Crystal & Symmetry & System & Theory & Remark & Cell volume per atom [Å^3/atom] & measured \\
\hline
S4SnTi & Pc, monoclinic & - & PET-OMat-S (machine-learned potential) & doubtful: it relaxed to a cell whose proportions differ from the given one's by over 8% & 21 & - \\
Na2O (disodium oxide) & Pn-3m, cubic & - & r²SCAN & - & 21 & Na2O (Fm-3m): volume = 14.25 Å³/atom (diffraction) \\
AlIn2Sb3 & P3m1, trigonal & - & MACE-MPA-0 (machine-learned potential) & - & 34 & - \\
A15 SbTi3 & - & -0.8% uniaxial strain along [001] & SevenNet-0 (machine-learned potential) & - & 18 & unstrained SbTi3 (Pm-3n): volume = 17.76 Å³/atom (diffraction) \\
AgMo & Cmmm, orthorhombic & +0.8% biaxial strain in the (001) plane & GGA-PBEsol & - & 16 & - \\
HfO4Sn & Cmmm, orthorhombic & -0.8% biaxial strain in the (100) plane & PET-OMat-S (machine-learned potential) & - & 13 & - \\
GeNi3Pd3Si2 & Pm, monoclinic & - & PET-OMat-S (machine-learned potential) & - & 13 & - \\
NbN (niobium mononitride) & Fm-3m, cubic & - & GGA-PBE & - & 11 & volume = 10.50 Å³/atom (diffraction) \\
GeO4Sn & I4_1md, tetragonal & - & SevenNet-0 (machine-learned potential) & - & 11 & - \\
FeNi & P-6m2, hexagonal & -1.6% uniaxial strain along [1-100] & GGA-PBEsol & - & 11 & unstrained FeNi (P4/mmm): volume = 11.49 Å³/atom (diffraction) \\
CsKAgSbCl6 & P42/mmc & - & GGA-PBEsol & - & 29 & - \\
A-type lutetia & - & - & PBE+D3 & - & 13 & Lu2O3 (I213): volume = 14.02 Å³/atom (diffraction) \\
HfN4Zr3 & C2/m, monoclinic & - & SevenNet-0 (machine-learned potential) & - & 12 & - \\
NaYBi6 & P4/mmm & -1% biaxial strain in the (001) plane & PET-OMAD-S (machine-learned potential) & - & 29 & - \\
TaNb5N6 & R32 & - & PET-OMat-S (machine-learned potential) & - & 11 & - \\
Al8CoCu3 & C2, monoclinic & +1% biaxial strain in the (001) plane & PET-MAD-S 1.6 (machine-learned potential) & - & 14 & - \\